Calculated properties

According to r2SCAN meta-GGA, a neutral Si vacancy (site 4 of 5) in Si5C7 (Pm) (24-atom cell) (remark: doubtful: the result may have an error that comes from the set-up or the analysis) has a mean outward shift of the defect site's first shell of neighbours of 0.378 Å.
According to r2SCAN meta-GGA, a neutral Sr vacancy (site 1 of 2) in Sr3HfAl2O9 (P-3m1, #164) (supercell size: 45 atoms) has a mean outward shift of the defect site's first shell of neighbours of 0.076 Å and a largest shift of a host atom of 0.094 Å.
According to HSE06 hybrid DFT, the (100) Zn3Sb2 surface (P-1, #2) (d_slab = 8.4 Å) has an ionization energy of 4.64 eV.
According to DFT (PBEsol), MnAg2Au6Cu2 (C2/m) has a theoretical band gap of 0.00 eV.
According to DFT (PBEsol), the (100) surface of CaMgGe (Pnma) (11.1 Å film) (remark: doubtful) has a work function of 2.12 eV.
According to optPBE-vdW, PtPd3Ga4 (R3) has a density of states within about 0.4 eV of the Fermi level of 0.267 states/eV per atom.
According to DFT-LDA, the (100) KAuTe2 surface (P4/mbm, #127) (d_slab = 16.1 Å) has an electron affinity of 4.49 eV.
According to r²SCAN+D3(BJ), CuC4NH3I (P-1, #2) has a lattice constant a of 4.230 Å, a lattice constant b of 7.500 Å and a lattice constant c of 8.935 Å. In the lab, CuC4NH3I (P-1) shows a = 4.311, b = 7.751, c = 9.098 Å (single crystal, 294 K, single-crystal X-ray diffraction, on the paper's own axes).